| formula | symmetry | case | theory | result | observed |
|---|---|---|---|---|---|
| Sc2GdLaO6 | #31 | - | GGA-PBE | largest local moment 6.80 μ_B; μ_0M 0.62 T; FM stabilisation energy against the most favourable competing order 0.0 meV per magnetic atom | - |
| MnPb2SiO6 | #11 | - | r2SCAN+U | mass per unit volume 7.30 g/cm³; formation energy with respect to competing phases 72 meV/atom | - |
| V2MnO7 | #148 | - | r2SCAN+U | calculated bandgap 2.51 eV | - |
| PtCs2O3 | #71 | - | r²SCAN | mass per unit volume 6.41 g/cm³; formation energy with respect to competing phases 74 meV/atom; cohesive energy E_c 3.69 eV per atom; total DOS at the Fermi energy 0.47 per eV per atom | - |
| FeNaCs2F6 | #225 | - | r²SCAN | mean atomic volume 16.6 Å³/atom | volume = 16.68 Å³/atom (diffraction) |
| B6Sb | #221 | - | GGA-PBE | mass per unit volume 4.18 g/cm³; formation energy with respect to competing phases 413 meV/atom; cohesive energy E_c 5.33 eV per atom; total DOS at the Fermi energy 0.29 per eV per atom | - |
| WTeSe | R3m | - | r2SCAN+D4 | mean atomic volume 23.2 Å³/atom | - |
| ThCr2Si2-type BaPd2As2 | I4/mmm | - | GGA-PBE | mass per unit volume 7.65 g/cm³; cohesive energy E_c 3.81 eV per atom; total DOS at the Fermi energy 0.44 per eV per atom | - |
| LiRhGeO4 | Imma | element: Li | r²SCAN | calculated E_g (Li fully extracted) 0.20 eV | - |
| CrNbSi | #189 | - | r²SCAN | rigidity modulus 113 GPa; Young's modulus 279 GPa | - |
| Na2MnF4 | Pbam | - | r2SCAN+U | mean atomic volume 12.6 Å³/atom | - |
| MnRb2GeCl6 | #225 | - | r2SCAN+U | net spin moment 0.00 μB per atom | - |
| InAuO2 | #194 | - | r2SCAN+rVV10 | bulk modulus B 146 GPa | - |
| LuSBr | #59 | - | rev-vdW-DF2 | calculated minimum direct energy gap 2.64 eV | - |
| PuZnBa2O6 | #225 | - | r²SCAN | mass per unit volume 7.84 g/cm³; formation energy with respect to competing phases 33 meV/atom; cohesive energy E_c 5.31 eV per atom | - |
| BiZn2BaSb | #62 | - | r2SCAN+D3 | mass per unit volume 7.06 g/cm³; formation energy with respect to competing phases 9 meV/atom; total DOS at the Fermi energy 0.01 per eV per atom | - |
| Al2Ca3Te2O12 | #1 | - | r²SCAN | mass per unit volume 4.86 g/cm³; formation energy with respect to competing phases 70 meV/atom; cohesive energy E_c 5.18 eV per atom | - |
| half-Heusler LiMgSb | F-43m | - | GGA-PBE | mean atomic volume 24.7 Å³/atom | - |
| Fe3Ti2Sb2 | #160 | spin-restricted | r2SCAN+rVV10 | mass per unit volume 8.23 g/cm³; cohesive energy E_c 4.56 eV per atom | - |
| Ni4CuO5 | #87 | - | GGA-PBE | mass per unit volume 6.70 g/cm³; cohesive energy E_c 4.34 eV per atom | - |
| Be2BO3Br | #155 | - | GGA-PBE | formation energy from the elements -2.31 eV per atom | - |
| Fe2Sr2O5 | #47 | - | HSE | Heyd–Scuseria–Ernzerhof (HSE06) energy gap E_g 0.00 eV | Fe2Sr2O5 (Ima2): band gap = 2.0 eV (film, optical transmission edge) |
| ThGeSi | #63 | - | GGA-PBE | mass per unit volume 8.03 g/cm³; formation energy with respect to competing phases 35 meV/atom; cohesive energy E_c 5.45 eV per atom; total DOS at the Fermi energy 0.36 per eV per atom | - |
| coesite (SiO2) | - | - | r2SCAN0 | calculated minimum direct energy gap 9.19 eV; mass per unit volume 2.94 g/cm³; formation energy with respect to competing phases 15 meV/atom | density = 2270 kg/m³ (α tridymite); SiO2 (P42/mnm): optical gap = 8.75 eV (single crystal, 290 K, optical absorption threshold) |
| rock-salt RbF | #225 | - | HSE | calculated minimum direct energy gap 7.62 eV; mass per unit volume 3.77 g/cm³ | band gap = 10.3 eV (rock salt, mostly low-temperature values), density = 3.843 g/cm³ (rock salt, 300 K, X-ray density) |
| IrSr2Si5 | #38 | - | GGA-PBE | net spin moment 0.00 μB per atom | - |
| HgLi4As2 | #46 | - | r²SCAN | formation energy from the elements -0.59 eV per atom | - |
| Ru3LiSi2 | #139 | element: Si | r2SCAN, with a core hole | average Si 2p3/2 binding energy (core-hole method) 99.08 eV; ΔE_B of Si 2p3/2 (max − min over sites) 0.55 eV | - |
| ordered LiI0.5Cl0.5 | #156 | - | HSE | calculated bandgap 5.00 eV | - |
| RhNaO2 | #227 | - | DD-r2SCANH with spin-orbit coupling | offset of the lowest direct gap above the band gap computed with DD-r²SCANH 0.04 eV | - |
| CrTl2KF6 | #225 | - | r2SCAN+U | largest local moment 2.40 μ_B; μ_0M 0.21 T; FM stabilisation energy against the most favourable competing order 0.0 meV per magnetic atom | - |
| MgKP | #198 | - | r2SCANh | formation energy from the elements -0.65 eV per atom | - |